Simulation summary

orthorhombic LuNiH3 in #63 by r2SCAN → mean atomic volume 8.6 Å^3/atom
orthorhombic CsPt3Tl in #63 by r2SCAN → mean atomic volume 28.6 Å^3/atom
orthorhombic LiZnAuS2 in #49 by r²SCAN+rVV10 → mean atomic volume 21.4 Å^3/atom
hexagonal boron nitride in #187 by r2SCAN → mean atomic volume 20.8 Å^3/atom [lab value: BN (F-43m): volume = 5.91 Å³/atom (diffraction)]
orthorhombic CuZn2AlTe4 in #31 by r2SCAN → mean atomic volume 28.0 Å^3/atom
rhombohedral GaAl(BO3)2 in #155 by HSE06 → mean atomic volume 8.2 Å^3/atom
tetragonal OsOF3 in #87 by r²SCAN+rVV10 → mean atomic volume 12.4 Å^3/atom
CsNi(CN)3 in C2 by r2SCAN → mean atomic volume 22.4 Å^3/atom
orthorhombic KCeAuS3 in #63 by r²SCAN+rVV10 → mean atomic volume 24.5 Å^3/atom
monoclinic NaAg4 in #11 by r2SCAN → mean atomic volume 21.4 Å^3/atom
tetragonal Mn3Ni2Sb2 in #115 by r2SCAN → mean atomic volume 15.9 Å^3/atom
Cu2NiSnS4 in C2 by r2SCAN → mean atomic volume 19.1 Å^3/atom
orthorhombic Ca2La2O5 in #63 by r2SCAN → mean atomic volume 15.7 Å^3/atom
hexagonal barium fluoride in #174 by HSE06 → mean atomic volume 19.8 Å^3/atom [lab value: BaF2 (Fm-3m): volume = 19.86 Å³/atom (diffraction)]
tetragonal NaRhPb4 in #140 by r2SCAN → mean atomic volume 27.0 Å^3/atom
tetragonal V2SiO7 in #84 by r²SCAN+U → mean atomic volume 27.6 Å^3/atom